Simulation summary

## K2BiRuO6 [Fm-3m, cubic]
GGA-PBEsol results
net spin moment: 0.1 Bohr magnetons per atom

## MgMn5Te6 [P3m1, trigonal]
GGA-PBEsol results
net spin moment: 2.1 Bohr magnetons per atom

## Mo2VSe2Te4 [P3m1, trigonal], +2% biaxial strain in (0001), no Poisson relaxation
HSE results
net spin moment: 0.1 Bohr magnetons per atom

## U2N2Se [P-3m1]
r²SCAN results
net spin moment: 0.8 Bohr magnetons per atom

## Fe3In2B2 [Cmmm, orthorhombic], magnetic moments reversed on every other (001) plane
GGA-PBEsol results
net spin moment: 0.0 Bohr magnetons per atom

## Pt2Fe5Pd [Imm2, orthorhombic], using the Mn2Fe5Pd cell parameters
HISS results
net spin moment: 2.0 Bohr magnetons per atom

## MnPt2Se6 [C2/m], spins alternating (010) planes
rev-vdW-DF2 results
net spin moment: 0.0 Bohr magnetons per atom

## HfPdMn [I4mm, tetragonal]
r²SCAN results
remark: not the ground state
net spin moment: 1.2 Bohr magnetons per atom

## Ca2Fe2Cu [Immm]
PBEsol+SOC results
remark: not the ground state
net spin moment: 0.8 Bohr magnetons per atom

## MnRh2In4 [P4/mmm, tetragonal]
GGA-PBEsol results
net spin moment: 0.0 Bohr magnetons per atom

## SrNiMnGe2 [I-4m2, tetragonal]
SCAN results
net spin moment: 0.6 Bohr magnetons per atom

## PuF3 [P63/mmc]
PBE0-1/3 results
net spin moment: 1.2 Bohr magnetons per atom

## antifluorite potassium hexachlororhenate(IV) [Fm-3m, cubic], -1.5% axial strain in the [001] direction
TASK results
remark: not the ground state
net spin moment: 0.3 Bohr magnetons per atom

## Pr2Zr2O5S2 [I4/mmm], at 10 GPa
TASK results
net spin moment: 0.4 Bohr magnetons per atom

## RbFeO6I [P312, trigonal], under 20 GPa pressure
AM05+U results
net spin moment: 0.4 Bohr magnetons per atom

## CrFe3S4 [P-43m]
r²SCAN results
remark: doubtful: the cells may be in different spin or electronic states, so their differences needn't come from the stated change
net spin moment: 1.0 Bohr magnetons per atom

## CrMoN2 [Cm, monoclinic], using the CrNbN2 cell parameters
HSE results
net spin moment: 0.0 Bohr magnetons per atom

## Cu2MnZrS4 [Fmm2, orthorhombic]
PBEsol+SOC results
net spin moment: 0.0 Bohr magnetons per atom

## Fe10SnGe [C2/m, monoclinic]
GGA-PBEsol results
net spin moment: 1.7 Bohr magnetons per atom

## Cs3OsO4 [I4/mmm]
TM results
net spin moment: 0.1 Bohr magnetons per atom

## Co4Pt5In [P4/mmm, tetragonal]
LDA (VWN) results
net spin moment: 0.9 Bohr magnetons per atom

## K2V2Al2O7 [Cm, monoclinic]
r²SCAN results
net spin moment: 0.3 Bohr magnetons per atom

## hexagonal gadox [P-3m1, trigonal], +2.25% biaxial strain in (11-20), no Poisson relaxation
HSE03 results
net spin moment: 2.8 Bohr magnetons per atom

## CoPtAs [F-43m, cubic]
HSE results
net spin moment: 0.5 Bohr magnetons per atom

## MnNi5Fe2 [I4/mmm, tetragonal], biaxially strained by -1% in the (001) plane
GGA-PBEsol results
net spin moment: 1.4 Bohr magnetons per atom

## IrMn [P4/mmm, tetragonal], +3.6% shear, axes [110] and [001]
BEEF-vdW results
net spin moment: 0.0 Bohr magnetons per atom

## Gd2Mn2O7 [C2/m], -3.6% uniaxial strain along [100]
GGA-PBEsol results
net spin moment: 1.8 Bohr magnetons per atom

## Mg2GdCu [I4/mmm, tetragonal]
HSE12s results
net spin moment: 0.0 Bohr magnetons per atom

## inverse Heusler Fe2CoSi [F-43m, cubic], +3% biaxial strain in (001), no Poisson relaxation
r²SCAN results
net spin moment: 1.4 Bohr magnetons per atom
expt.: unstrained Fe2CoSi (F-43m): saturation moment per atom 1.22 μB (polycrystal, 5 K, SQUID magnetometry at 5 T)

## Gd3S2F4 [I4/mmm, tetragonal], -3% axial strain in the [001] direction
HSEsol results
net spin moment: 2.3 Bohr magnetons per atom

## FePt2Ni8 [C2/m, monoclinic]
r²SCAN results
net spin moment: 0.9 Bohr magnetons per atom

## CuP2CrSe6 [C2, monoclinic]
B3PW91 results
net spin moment: 0.3 Bohr magnetons per atom